Computed values

Q: What does r2SCAN give for Co5Ir4 [I4/mmm]?
A: The logarithmic derivative of the magnetic moment with respect to volume is 1.34 and the bulk modulus of elasticity is 268 GPa.

Task: estimate the r2SCAN result for Y4ScMg5 [P4/mmm].
Answer: logarithmic derivative of the magnetic moment with respect to volume 0.84 and bulk modulus of elasticity 45.2 GPa

Q: What does r2SCAN give for Ba4Ru3O10 [I4/mmm]?
A: The logarithmic derivative of the magnetic moment with respect to volume is 0.50 and the bulk modulus of elasticity is 144 GPa.
Experimentally, Ba4Ru3O10 (Cmce) has a bulk modulus of 113.3 GPa (X-ray diffraction to 5.4 GPa).

Q: What does r2SCAN give for EuIr2B2 [Fddd]?
A: The logarithmic derivative of the magnetic moment with respect to volume is 0.02 and the bulk modulus of elasticity is 187 GPa.

Task: estimate the r2SCAN result for Mn2Pd9Sn [P4/mmm].
Answer: logarithmic derivative of the magnetic moment with respect to volume 0.22 and bulk modulus of elasticity 163 GPa

Q: What does r2SCAN give for Cr2N [P2/c]?
A: The logarithmic derivative of the magnetic moment with respect to volume is 1.15 and the bulk modulus of elasticity is 149 GPa.
In experiments on Cr2N (P-31m), the bulk modulus is 275 GPa (powder, synchrotron X-ray diffraction in a diamond anvil cell).

Task: estimate the r2SCAN result for Co6AlGe [P4/mmm].
Answer: logarithmic derivative of the magnetic moment with respect to volume 0.90 and bulk modulus of elasticity 164 GPa

Q: What does r2SCAN give for Cr3Si-type V3Ni?
A: The logarithmic derivative of the magnetic moment with respect to volume is 7.33 and the bulk modulus of elasticity is 202 GPa.

Task: estimate the r2SCAN result for Hf3RuCu2 [P4/mmm].
Answer: logarithmic derivative of the magnetic moment with respect to volume 0.56 and bulk modulus of elasticity 158 GPa

Q: What does r2SCAN give for Ni4P3S5 [R3]?
A: The logarithmic derivative of the magnetic moment with respect to volume is 2.86 and the bulk modulus of elasticity is 107 GPa.

Q: What does r2SCAN+U give for CuMn3Cr2(PO4)6 [P1]?
A: The logarithmic derivative of the magnetic moment with respect to volume is 0.36 and the bulk modulus of elasticity is 145 GPa.

Task: estimate the r2SCAN result for Hf2RhAl3 [P63/mmc].
Answer: logarithmic derivative of the magnetic moment with respect to volume 1.02 and bulk modulus of elasticity 150 GPa

Task: estimate the r2SCAN result for YCr4C4 [I4/m].
Answer: logarithmic derivative of the magnetic moment with respect to volume 2.66 and bulk modulus of elasticity 202 GPa

Q: What does r2SCAN+rVV10 give for Cs9InO4 [I4/mcm]?
A: The logarithmic derivative of the magnetic moment with respect to volume is -0.20 and the bulk modulus of elasticity is 3.7 GPa.

Q: What does r2SCAN give for Y2MgC [P63/mmc]?
A: The logarithmic derivative of the magnetic moment with respect to volume is 0.27 and the bulk modulus of elasticity is 53.0 GPa.

Q: What does r2SCAN give for Ta4MnFe3 [P4/mmm]?
A: The logarithmic derivative of the magnetic moment with respect to volume is 2.45 and the bulk modulus of elasticity is 222 GPa.

Task: estimate the r2SCAN result for Hf3WFe8 [R3m].
Answer: logarithmic derivative of the magnetic moment with respect to volume 1.16 and bulk modulus of elasticity 169 GPa

Q: What does r2SCAN give for TiMoFe4 [F-43m]?
A: The logarithmic derivative of the magnetic moment with respect to volume is 1.41 and the bulk modulus of elasticity is 163 GPa.

Q: What does r2SCAN give for La2CoNi3Ge4 [P-4m2]?
A: The logarithmic derivative of the magnetic moment with respect to volume is 1.22 and the bulk modulus of elasticity is 116 GPa.

Q: What does r2SCAN give for Sc2CoRu [P4/mmm]?
A: The logarithmic derivative of the magnetic moment with respect to volume is 2.10 and the bulk modulus of elasticity is 118 GPa.

Q: What does r2SCAN give for Sc7AsS5 [Cmcm]?
A: The logarithmic derivative of the magnetic moment with respect to volume is 1.58 and the bulk modulus of elasticity is 101 GPa.

Task: estimate the r2SCAN result for VFeRuPt [Pmmm].
Answer: logarithmic derivative of the magnetic moment with respect to volume 1.90 and bulk modulus of elasticity 208 GPa

Q: What does r2SCAN give for GdCo2Ge2 [I4/mmm]?
A: The logarithmic derivative of the magnetic moment with respect to volume is 0.10 and the bulk modulus of elasticity is 135 GPa.

Task: estimate the r2SCAN result for FePt9Al2 [P4/mmm].
Answer: logarithmic derivative of the magnetic moment with respect to volume 0.26 and bulk modulus of elasticity 249 GPa